First-principles data

Q: What does HSE06@PBE give for α-molybdic anhydride?
A: The calculated band gap is 3.3 eV.
Experimentally, it has a band gap of 3.2 eV (orthorhombic alpha-MoO3).

Q: What does GFN1-xTB (tight binding) give for Ge9SnSi2 (space group #8)?
A: The calculated band gap is 0.0 eV.

Task: estimate the HSE06@PBE result for Si2CO6 (space group #21).
Answer: calculated band gap 7.8 eV

Task: estimate the hybrid DFT (HSE06) result for BaMnAsCl (space group #8) (biaxially strained by +2.4% in the (001) plane).
Answer: calculated band gap 1.9 eV

Q: What does revPBE give for Ba2TiSnO6 (space group #225)?
A: The calculated band gap is 2.3 eV.

Task: estimate the r²SCAN+rVV10 result for Ga2Ge4O11 (space group #2) (cell parameters taken from In2Ge4O11).
Answer: calculated band gap 2.2 eV

Q: What does GW (G0W0@PBE) give for LaTaO4 (space group P-4m2)?
A: The calculated band gap is 3.1 eV.

Task: estimate the DFT (r2SCAN) result for HT-lithium cobalt dioxide (uniaxial strain ∥ [0001]: +0.5%).
Answer: calculated band gap 1.8 eV